DFT results

Compound & Space group & System & experimental value & Method & Remark & Result \\
\hline
β-TiCl$_3$ & P6$_3$/mcm, No. 193 & - & - & rSCAN & - & average DOS within approximately ±0.4 eV of the Fermi level 0.392 states/eV per atom \\
MgZn2S3 & P3m1 & neutral Mg vacancy, 24-atom cell & - & DFT (PBEsol) & - & avg. 1NN radial relaxation around the defect (+ outward, − inward) -0.101 Å; maximum host-atom displacement 0.121 Å \\
NiCu2Al3 & P2/m & - & - & DFT (PBE) & - & unit-cell parameter a 5.113 Å; b 4.152 Å; c-axis lattice parameter 7.262 Å \\
monoclinic Ti$_2$SrBaO$_6$ & Pm, No. 6 & V$_{Ti}^{0}$, 30-site supercell & - & DFT (r2SCAN) & - & total spin moment per cell 4 Bohr magnetons; highest spin moment of any atom 0.668 Bohr magnetons \\
Rh & - & (001) film, ~12 Å thick & - & PBE+SOC & - & work function φ 5.05 eV \\
rhombohedral GaBPAs & R3m, No. 160 & B$_{P}^{0}$, 28-atom supercell, elemental reference states & - & PET-OMat-S (machine-learned potential) & - & defect formation enthalpy ΔH$_f$ 1.90 eV \\
cubic Laves phase Mo$_2$Hf & - & C$_{i}^{0}$, 24-site supercell & - & DFT (PBEsol) & - & average DOS within approximately ±0.4 eV of the Fermi level 0.620 states/eV per atom \\
tetragonal TiHfSr$_2$O$_6$ & I4/m, No. 87 & Ni$_{Ti}$, 1 out of 4 & - & BLYP & doubtful: it includes the strain energy of another functional's geometry & substitutional energy 8.48 eV \\
monoclinic AlGaLi$_2$O$_4$(010) surface & C2/m, No. 12 & 7.1 Å thick & - & PBE+D3(BJ) & - & CBM depth below vacuum 3.10 eV \\
Mg2SiSe6S & R3 & sheet, 2 layers & - & PBE+D3(BJ) & doubtful & ionization energy 5.03 eV \\
orthorhombic ReW$_3$(010) surface & Immm, No. 71 & 8.9 Å thick & bulk ReW3 (A15, Pm-3n): band gap = 0 eV (a metal, no gap) & WC & - & calculated band gap 0.00 eV \\
cubic Al$_4$CuCdO$_8$ & F-43m, No. 216 & - & - & SevenNet-0 (machine-learned potential) & - & formation enthalpy -2.38 eV atom⁻¹ \\
trigonal TaSiC$_2$ & P3m1, No. 156 & P$_{C}$ (next to 3 Si and 1 Ta), 12.5% P substitution & - & RPBE & doubtful: the average over energy may be far from the value at the Fermi level itself, and can even change the other way & average DOS within approximately ±0.4 eV of the Fermi level 0.283 states/eV per atom \\
ilmenite TiNiO$_3$(10-11) surface & R-3, No. 148 & 8.4 Å thick & - & PBEsol+U & - & magnetic moment per atom 0.40 μB/atom \\
A7 Sb(0001) surface & - & 18.4 Å thick & Sb (rhombohedral, R-3m): work function = 4.6 eV & DFT-LDA & doubtful: the k-mesh, or the interpolation on it, may be too coarse & work function φ 4.52 eV \\
monoclinic SnPI & Cm, No. 8 & - & - & PBE+D3(BJ) & - & calculated band gap 0.46 eV \\
CrMnTe2 & P-3m1 & - & - & DFT (PBE) & - & average DOS within approximately ±0.2 eV of the Fermi level 0.600 states/eV per atom; average Fermi velocity 3.521 10⁵ m/s; spin polarization around the Fermi energy 9.03 %; highest spin moment of any atom 3.891 Bohr magnetons \\
monoclinic Ge$_2$SnN$_4$ & Cc, No. 9 & - & - & PBEsol+D3 & - & electron effective mass m* 0.13 m₀ \\
ZnY$_2$Se$_4$ spinel & - & - & - & PBE0 & - & calculated band gap 1.83 eV \\
monoclinic Hf$_6$CN$_5$ & P2/m, No. 10 & Sb$_{Hf}$ (site 2 of 4), 8.33% Sb substitution & - & DFT (PBEsol) & - & average DOS within approximately ±0.4 eV of the Fermi level 0.267 states/eV per atom \\
tetragonal LaSH(100) surface & P4/nmm, No. 129 & 12.2 Å thick & - & revPBE+D3(BJ) & doubtful: it includes the strain energy of another functional's geometry & surface energy 1.39 J/m² \\
tetragonal ordered In$_{0.5}$Al$_{0.5}$Sb & P-4m2, No. 115 & - & - & GW (G0W0 from PBE) & - & calculated band gap 1.07 eV \\
skippenite (Bi$_2$Se$_2$Te) & R-3m, No. 166 & sheet, 1L & bulk Bi2Se2Te (alloy, R-3m): band gap = 0.25 eV (ARPES at 10-80 K) & DFT-LDA & - & calculated band gap 1.07 eV \\
orthorhombic Sn$_2$MgO$_3$ & Cmc2$_1$, No. 36 & - & - & r²SCAN+D3(BJ) & doubtful: it includes the strain energy of another functional's geometry & formation enthalpy -1.79 eV atom⁻¹ \\